Simulation summary

Compound  Symmetry  Case  Theory  Remark  Result  measured
MnCo₂Ga₄  Cmmm, orthorhombic  -  r²SCAN  -  gain of a spin spiral over the lowest collinear order 0.0 meV per magnetic atom; twist of the spin spiral 0 ° per nm; angle from collinear of the spiral's nearest spins that turn 0.00 °; share of a twist's cost that competing couplings take away 25 %  -
cubic diamond (C)  -  no spin  r²SCAN  -  volume 5.6 Å³ per atom  C (Fd-3m): volume = 5.67 Å³/atom (diffraction)
Cd₂Zn₅Fe₂S₁₀  P2₁, monoclinic  transition: Curie  r²SCAN+rVV10 fit to orders  -  mean-field Curie temperature by the fit to orders 1599 K; Curie-Weiss temperature by the fit to orders -2389 K  -
Rb₂SCl₄(1 0 1)  I4/mmm, tetragonal  -  r²SCAN+rVV10  -  ionization potential 5.50 eV  -
VOSe  C2/m, monoclinic  -  r²SCAN+rVV10  -  net moment 0.00 μB per atom  -
ZrTiCr₂Ge₂  P-62m, hexagonal  double counting: fixed, bands: pbesol, kelvin: 600  PBEsol+DMFT at 600 K with a fixed double counting  -  magnetic ions' share of the states at the poorer edge of the gap by DMFT, taken as 0 if there is no gap or a wide band sets it 0.00 %  -
Sc₂Si  I4/mmm, tetragonal  -  r²SCAN  -  net moment 0.19 μB per atom  -
Mg₂VO₄  P2₁/m, monoclinic  -  r²SCAN  -  energy of formation -2.75 eV per atom  -
Pt4CuIn3  Pbam  no spin  r²SCAN+rVV10  -  calculated band gap 0.00 eV  -
ScPtAs  F-43m, cubic  -  r²SCAN+rVV10  -  bulk modulus 134 GPa  -
Re₃Co  Pm-3n, cubic  -  PBEsol  -  energy of formation 0.10 eV per atom  -
Ba₃Bi₂Se₆  R-3m, rhombohedral  no spin  r²SCAN  -  volume 33.4 Å³ per atom  -
Ag₂HgZnCl₄  I-42m, tetragonal  -  r²SCAN  -  net moment 0.00 μB per atom  -
LaPtPO  P-1  -  r²SCAN+rVV10  -  density 8.67 g/cm³; energy above competing phases -3 meV/atom; cohesive energy 6.38 eV/atom; states at Fermi level 0.21 per eV per atom  -
TaVWCrAgAl  P3m1, trigonal  -  r²SCAN  -  density 10.59 g/cm³; energy above competing phases 52 meV/atom; cohesive energy 5.20 eV/atom; states at Fermi level 0.25 per eV per atom  -
h-FeScO₃  -  -  r²SCAN+U  -  calculated band gap 1.97 eV  -
GaTaO₂  Pmma, orthorhombic  -  r²SCAN  -  energy of formation -2.15 eV per atom  -
BaFe₄As₄  P4/mmm, tetragonal  -  PBEsol  -  largest atomic moment 0.86 μB; magnetisation 0.00 T; size of the spin polarisation at Fermi level 0.00 %; lead of parallel spins over the best other order -7 meV per magnetic atom  -
LaB₂  P6/mmm, hexagonal  -  r²SCAN  -  volume 13.8 Å³ per atom  -
ZnMo2O4  Fd-3m  u: 4.5, double counting: following, bands: r2scan, kelvin: 600  r²SCAN+DMFT at 600 K with U = 4.5 eV, paramagnetic  -  paramagnet's largest lasting local moment along one axis by DMFT 2.54 μB; largest instantaneous local moment along one axis by DMFT 2.76 μB  -
Pd₃Si₂S₆  R-3m, rhombohedral  -  rev-vdW-DF2  -  energy of formation -0.41 eV per atom  -
CsBaSi₂NH₆F₂₂  P1, triclinic  -  HSE06  -  calculated least direct gap 6.91 eV  -
YMo2N3  C2/m  -  r²SCAN  -  energy of formation -1.00 eV per atom  -
Fe₆SeO₁₂  R-3, rhombohedral  -  r²SCAN  -  density 5.35 g/cm³; energy above competing phases 83 meV/atom; cohesive energy 4.78 eV/atom  -
InB  Immm, orthorhombic  -  r²SCAN  -  net moment 0.00 μB per atom  -
FePd₂Be₃  P4/mmm, tetragonal  -  PBEsol  the magnetic order is undecided  net moment 0.00 μB per atom  -
BaMn4N3  P4/mmm  -  r²SCAN  -  net moment 0.00 μB per atom  -
Cu5RuO4  P-1  -  r²SCAN  -  volume 11.3 Å³ per atom  -
Zn₂SnO₃(CO₃)  P1, triclinic  -  r²SCAN+rVV10  -  volume 10.6 Å³ per atom  -
GdLuY₂RuBr₅  P1, triclinic  -  r²SCAN  the magnetic order is undecided  net moment 0.78 μB per atom  -
CsRb₂As  Fm-3m, cubic  -  r²SCAN  -  shear modulus 7 GPa; Young's modulus 19 GPa  -
LuMgFe₄Si₄  P4/mmm, tetragonal  -  r²SCAN  -  energy of formation -0.34 eV per atom  -